CaGa2P2 [P63/mmc], at 3 GPa by PET-OMAD-S (machine-learned potential) => volume 19.7 Å³/atom
cooperite (platinous sulfide) by WC => formation energy -0.46 eV/atom [experiment: formation enthalpy = -0.423 eV/atom (cooperite)]
ordered Sn0.25Ge0.75 [R3m], +4.5% shear strain between [0001] and [1-100] by PBE => density of states within about 0.2 eV of the Fermi level 0.084 states/eV per atom, energy relative to the unstrained cell 5.101 meV/atom, shear stress 1.317 GPa
C7Sn [Cm] by r2SCAN => volume 10.5 Å³/atom
2H-carborundum [P63mc] by BLYP => hole mass (harmonic mean over directions) 0.658 m_e [experiment: SiC (6H, P63mc): hole mass = 1 m_e]
SnBiSbTe4, two-dimensional structure, +3% biaxial strain in its plane by LDA => ionization potential 5.33 eV
ScGaAl2N4 [P-42m], +1.6% biaxial strain in the (001) plane, other dimensions held by PBEsol (remark: without LO-TO splitting) => highest zone-center phonon 676 cm-1
Hf2ZrVN4 [Pmm2] by PBE (remark: doubtful) => formation energy -1.53 eV/atom
CSi3 [R3m], -2.4% biaxial strain in the (0001) plane by MACE-MPA-0 (machine-learned potential) => volume 14.2 Å³/atom
Ag2CuNbO4 [P-6m2], on the lattice of Na2CuNbO4 by PBE (remark: doubtful) => density of states within about 0.2 eV of the Fermi level 0.280 states/eV per atom
Zr2TiMoS8 [P2/m], on the lattice of Zr2TiMoSe8 by rev-vdW-DF2 => magnetic moment 0.09 μB/atom
LaLuAl2O6 [P4/mmm], at 7.5 GPa by r2SCAN (remark: doubtful) => hole mass (harmonic mean over directions) 0.879 m_e
Si7C [P3m1], +1.6% uniaxial strain along [11-20], other dimensions held by GFN1-xTB (tight binding) => computed band gap 0.00 eV
CdMnAsCl [R3m] by PET-OMat-S (machine-learned potential) (remark: not the ground state) => shear modulus (Hill average) 7.81 GPa, Young's modulus (Hill average) 21.68 GPa, elastic constant C11 46.73 GPa, elastic constant C12 32.03 GPa, elastic constant C13 22.45 GPa, elastic constant C33 45.50 GPa
LiGeTaO5 [C2/c], -1.2% uniaxial strain along [010] by HSE06@PBE => computed band gap 5.77 eV
AuLiGa [F-43m] by LDA => lowest optical phonon at the zone centre (negative if imaginary) 158.8 cm⁻¹
Ti2MoPtSi4 [Pm], +1% biaxial strain in the (001) plane by PBEsol => volume 14.5 Å³/atom
layered lithium cobalt dioxide, +4.5% uniaxial strain along [0001] by PBEsol (remark: without LO-TO splitting) => highest zone-center phonon 574 cm-1 [experiment: unstrained LiCoO2 (R-3m): highest zone-centre phonon = 594 cm⁻¹ (powder, Raman mapping)]
Rb2VW5O18 [Cmmm] by PBE+U => lattice constant a 7.499 Å, lattice constant b 12.93 Å, lattice constant c 7.736 Å
W2CoSi [F-43m] by PBE => density of states within about 0.2 eV of the Fermi level 0.516 states/eV per atom, mean Fermi velocity 3.625 10⁵ m/s, spin polarisation near the Fermi level 60.42 %, shear modulus (Hill average) 56.01 GPa, Young's modulus (Hill average) 156.1 GPa, elastic constant C11 293.5 GPa
CuHFCl [R3m] by PBE+D3(BJ) => electron effective mass 0.37 m_e
Al2Mn [Fm-3m] by r2SCAN => elastic constant C12 63.09 GPa, elastic constant C44 28.28 GPa, largest spin moment on one atom 3.436 μB, Poisson's ratio (Hill average) 0.349, longitudinal speed of sound in a polycrystal 5.780 km/s, transverse speed of sound in a polycrystal 2.781 km/s
Ti3VO6 [R3] by PBE => volume 10.5 Å³/atom
Fe3Co2Pd2 [R3m], -3.6% uniaxial strain along [0001] by SevenNet-0 (machine-learned potential) => energy relative to the unstrained cell 14.70 meV/atom, uniaxial stress, positive in tension -9.325 GPa
HfZrTi2O8 [I-4], +1% biaxial strain in the (001) plane by PBE => volume 11.0 Å³/atom
rhombohedral germanium(II) telluride by PBE (remark: without LO-TO splitting) => highest zone-center phonon 135 cm-1 [experiment: highest zone-centre phonon = 123 cm⁻¹ (rhombohedral, A1 mode, Raman)]
Pt4S3Se5 [P3m1], P3m1 order with 12% unlike pairs by LDA (remark: doubtful: it includes the strain energy of another functional's geometry) => energy relative to the P3m1 order with 25% unlike pairs 2.116 meV/atom
BaHfGe [P4/nmm] by PBE => volume 34.4 Å³/atom
GaBNAs [P-6m2], +1% uniaxial strain along [11-20] by PBE+D3(BJ) => volume 16.0 Å³/atom
ordered Ge0.1Si0.9 [R3m] by MS2 => hole mass (harmonic mean over directions) 0.253 m_e
Zr2NbSiO8 [Cmmm] by SevenNet-l3i5 (machine-learned potential) => shear modulus (Hill average) 94.51 GPa, Young's modulus (Hill average) 246.7 GPa, Poisson's ratio (Hill average) 0.305, longitudinal speed of sound in a polycrystal 8.095 km/s, transverse speed of sound in a polycrystal 4.287 km/s, elastic Debye temperature 630.0 K
Fe2OTe [P21/m] by PBE => mean distance from the Fe site to its 3 nearest neighbours 2.157 Å